Computed values

Crystal	Space group	Case	Method	Remark	Volume [Å³/atom]	measured
Bi2CoAlO6	Pmm2	-	rev-vdW-DF2	not the ground state	12.7	-
orthorhombic PbZrO$_{3}$ (lead zirconium oxide)	Amm2	-	r2SCAN	-	14.7	volume 14.36 Å³/atom (diffraction)
SrCaHfNbO6	F-43m	-	PBEsol	-	13.2	-
HfNbNi2	P4/mmm	at 9 GPa	PBE	-	14.6	-
monoclinic GaAl$_{3}$N$_{4}$	Pm	-	PBEsol	-	10.7	-
ZnSe (zinc(II) selenide)	-	-3% biaxial strain in the (001) plane	Stillinger-Weber (force field)	-	22.1	unstrained ZnSe (F-43m): volume 22.55 Å³/atom (diffraction)
cubic perovskite potassium tin iodide	Pm$\bar{3}$m	-	r2SCAN	-	47.6	-
trigonal SrAl$_{2}$Si$_{2}$	P$\bar{3}$m1	-1% uniaxial strain along [0001]	PBE	-	22.7	-